an optimally tuned hybrid with spin-orbit coupling run on orthorhombic K3Cu3Th2S7 (Cmcm), structure relaxed at the r²SCAN level finished: calculated band gap = 2.8 eV [expt.: optical gap 2.49 eV (at an unstated temperature, by optical spectroscopy)]
r2SCAN, corrected for spin-orbit coupling run on trigonal SrCd2Sb2 (P-3m1) finished: calculated band gap = 0.1 eV
G₀W₀@r2SCAN, plus r2SCAN's shift by spin-orbit coupling run on monoclinic Rb3Nb2AsSe11 (Cc), lattice parameters and atomic positions from r2SCAN+rVV10 finished: calculated band gap = 2.3 eV
HSEsol run on hexagonal P4O10 finished: calculated band gap = 7.9 eV [expt.: P4O10 (amorphous): optical gap 8.6 eV (UV absorption edge)]
CAM-B3LYP run on trigonal SrBi2O6 (P-31m), structure relaxed at the r²SCAN level finished: calculated band gap = 5.6 eV [expt.: optical gap 2.0 eV (diffuse reflectance)]
DFT-HSE06 run on monoclinic Bi7O5F11 (C2), structure relaxed at the r²SCAN level (remark: it relaxed far from the starting structure) finished: calculated band gap = 5.3 eV [expt.: band gap 4.05 eV (UV-vis diffuse reflectance)]
mTASK run on rhombohedral BiI3 (R-3), lattice parameters and atomic positions from r2SCAN+rVV10 finished: calculated band gap = 3.5 eV [expt.: optical gap 2.06 eV (the lowest bright exciton, at 50 K, by optical reflectance, on a single crystal)]
revPBE run on monoclinic Li(H2SeO3)(HSeO3) (Pc) (remark: it relaxed far from the starting structure) finished: calculated band gap = 4.5 eV [expt.: optical gap 4.9 eV (single crystal, 293 K, optical absorption edge)]
r2SCANh run on fayalite (Fe2SiO4) finished: calculated band gap = 2.0 eV
LC-ωPBE run on trigonal Zn3In2S6 (P3m1), lattice parameters and atomic positions from r2SCAN+rVV10 finished: calculated band gap = 5.1 eV [expt.: optical gap 2.74 eV (extrapolated as for an indirect gap, at room temperature, by diffuse reflectance, on a powder)]
an optimally tuned hybrid with spin-orbit coupling run on orthorhombic KGaSnSe4 (I222), lattice parameters and atomic positions from r2SCAN+rVV10 finished: calculated band gap = 3.2 eV [expt.: KGaSnSe4 (γ, cubic, Pa-3): band gap 2.1 eV]
HSE06 with spin-orbit coupling run on Na2Te (Fm-3m), on the r2SCAN+rVV10 structure finished: calculated band gap = 2.7 eV